revPBE gives cubic PbZrO3 [#221] a mean atomic volume of 14.9 Å³ per atom. As measured, PbZrO3 (Pbam) has a volume of 14.25 Å³/atom (300 K, diffraction).
optB88-vdW predicts that Co2NiSi6 [P-3m1] (at 6 GPa) has a mean atomic volume of 12.6 Å³ per atom.
PBE predicts that Ga2AlN3 [Imm2] has a mean atomic volume of 11.4 Å³ per atom.
MACE-MPA-0 (machine-learned potential) predicts that Zr3Ti2N5 [C2/m] has a mean atomic volume of 11.3 Å³ per atom.
PET-OMAD-S (machine-learned potential) gives tetragonal Sr2AsH [#123] (under biaxial strain of -1% in the (001) plane) a mean atomic volume of 25.0 Å³ per atom.
r²SCAN gives HfTi2TaSi4 [Pmmm] a mean atomic volume of 15.5 Å³ per atom.
r²SCAN predicts that Fe4AlGaO8 [F-43m] has a mean atomic volume of 10.3 Å³ per atom.
rev-vdW-DF2 predicts that Co3InSnS2 [R-3m] (+3% biaxial strain in the (11-20) plane) has a mean atomic volume of 16.6 Å³ per atom.
PBEsol predicts that PtAgCuAl [Pmmm] (at 9 GPa) has a mean atomic volume of 13.5 Å³ per atom.
PET-OMat-S (machine-learned potential) gives Co2Cu3 [R-3m] (-0.5% biaxial strain in the (0001) plane) a mean atomic volume of 11.3 Å³ per atom.
r²SCAN predicts that rhombohedral Mg2Zn5O7 [#160] (under 16 GPa pressure) has a mean atomic volume of 10.8 Å³ per atom.
PET-MAD-S 1.6 (machine-learned potential) predicts that orthorhombic CaCu3Zn2 [#65] (under biaxial strain of -1% in the (010) plane) has a mean atomic volume of 15.4 Å³ per atom.
r²SCAN predicts that trigonal HgZn2O3 [#156] has a mean atomic volume of 13.5 Å³ per atom.
PBEsol+D3 predicts that tetragonal MgSnO2 [#99] (under 2 GPa pressure) has a mean atomic volume of 15.6 Å³ per atom.
MACE-MPA-0 (machine-learned potential) predicts that Al4O5 [Cmcm] (at 5 GPa) has a mean atomic volume of 10.3 Å³ per atom.
PET-OMat-S (machine-learned potential) gives cubic ordered Rb0.5K0.5CaF3 [#225] (uniaxial strain ∥ [001]: +3%) a mean atomic volume of 18.6 Å³ per atom.